Computed values

| Crystal | Symmetry | System | Method | Remark | Highest phonon wavenumber at q = 0 (without LO–TO splitting) [cm^-1] | lab value |
|---|---|---|---|---|---|---|
| potarite (PdHg) | P4/mmm | +1.5% biaxial strain in the (001) plane | GGA-PBE | without LO-TO splitting | 144 | - |
| CaSrHf2O6 (calcium strontium hafnium oxide) | No. 25 | - | MACE-MPA-0 (machine-learned potential) | without LO-TO splitting | 788 | - |
| CsCl-type RuAl | - | biaxially strained by +0.5% in the (111) plane | PET-MAD-S 1.6 (machine-learned potential) | without LO-TO splitting | 324 | - |
| Li2Pd3SSe8 | No. 166 | - | MACE-MPA-0 (machine-learned potential) | without LO-TO splitting | 329 | - |
| YIn2N3 (yttrium indium nitride) | No. 164 | - | GGA-PBE | without LO-TO splitting | 546 | - |
| Ca4ZnO5 (calcium zinc oxide) | No. 166 | - | rigid-ion Morse (force field) | without LO-TO splitting | 634 | - |
| CaHgBiF | P4/nmm | - | GGA-PBEsol | without LO-TO splitting | 203 | - |
| CdMgGe2O6 | No. 146 | - | MACE-MPA-0 (machine-learned potential) | without LO-TO splitting | 661 | - |
| cubic diamond (C) | - | - | LDA | without LO-TO splitting | 1323 | highest zone-centre phonon 1332 cm⁻¹ (diamond, single crystal, T2g, Raman) |
| HfZr2NbO8 (hafnium zirconium niobium oxide) | No. 25 | - | CHGNet 0.3.0 (machine-learned potential) | without LO-TO splitting | 577 | - |
| AuAg2Sb (gold silver antimonide) | No. 156 | - | GGA-PBE | without LO-TO splitting | 148 | - |
| YTlSSe | R3m | - | MACE-MPA-0 (machine-learned potential) | without LO-TO splitting | 220 | - |
| ZrSnTe (zirconium tin telluride) | No. 129 | - | GGA-PBE | without LO-TO splitting | 205 | - |
| intermetallic CdMg2Bi2 | No. 164 | - | GGA-PBEsol | without LO-TO splitting | 202 | - |
| CsKFCl | P4/mmm | - | PET-MAD-S 1.6 (machine-learned potential) | without LO-TO splitting | 209 | - |
| SrCdBiF | P4/nmm | - | SevenNet-l3i5 (machine-learned potential) | doubtful: it relaxed to a cell whose proportions differ from the given one's by over 8%; without LO-TO splitting | 219 | - |
| AlB2 (aluminum boride) | No. 191 | ε_biax = -4.5% in the (0001) plane, all other strains zero | MACE-MPA-0 (machine-learned potential) | without LO-TO splitting | 892 | unstrained AlB2 (hexagonal AlB2-type, P6/mmm): highest zone-centre phonon 980 cm⁻¹ (Raman scattering) |
| V3As2Se3 | No. 189 | - | SevenNet-0 (machine-learned potential) | without LO-TO splitting | 256 | - |
| InS (indium sulfide) | No. 12 | at the lattice parameters of InSe | SevenNet-0+D3(BJ) (machine-learned potential) | without LO-TO splitting | 262 | unstrained InS (Pnnm): highest zone-centre phonon 317.6 cm⁻¹ (single crystal, 300 K, Raman scattering) |
| ZrSiC2 | R3m | - | GGA-PBEsol | without LO-TO splitting | 765 | - |
| intermetallic CoAg | No. 65 | - | EAM (force field) | without LO-TO splitting | 248 | - |
| hcp Co | P63/mmc | at 15 GPa | PET-OMat-S (machine-learned potential) | without LO-TO splitting | 370 | - |
| Li2NCl | P-6m2 | - | PET-MAD-S 1.6 (machine-learned potential) | without LO-TO splitting | 1467 | - |
| Al3PAs2 | No. 36 | +3% strain along [010], no Poisson relaxation | GGA-PBEsol | without LO-TO splitting | 400 | - |
| Ca2SrPBi | No. 123 | - | MACE-MPA-0 (machine-learned potential) | without LO-TO splitting | 266 | - |
| Zr4Se3S | Pm-3m | - | PET-OMat-S (machine-learned potential) | without LO-TO splitting | 213 | - |
| intermetallic Hg3Bi2 | No. 164 | - | GGA-PBEsol | doubtful: it relaxed to a cell whose proportions differ from the given one's by over 8%; without LO-TO splitting | 101 | - |
| α-MoSi2 | No. 139 | - | GGA-PBE | without LO-TO splitting | 422 | highest zone-centre phonon 440 cm⁻¹ (Raman scattering) |
| LiNaClBr | No. 160 | biaxially strained by +3% in the (0001) plane | GGA-PBE | without LO-TO splitting | 272 | - |
| hexagonal perovskite RbNiCl3 | - | - | r²SCAN | without LO-TO splitting | 288 | - |
| marcasite-type RuAs2 | No. 58 | - | SevenNet-l3i5+D3(BJ) (machine-learned potential) | without LO-TO splitting | 308 | - |
| Sr2RuSnO6 (strontium ruthenium tin oxide) | No. 87 | - | MACE-MPA-0 (machine-learned potential) | not the ground state; without LO-TO splitting | 681 | - |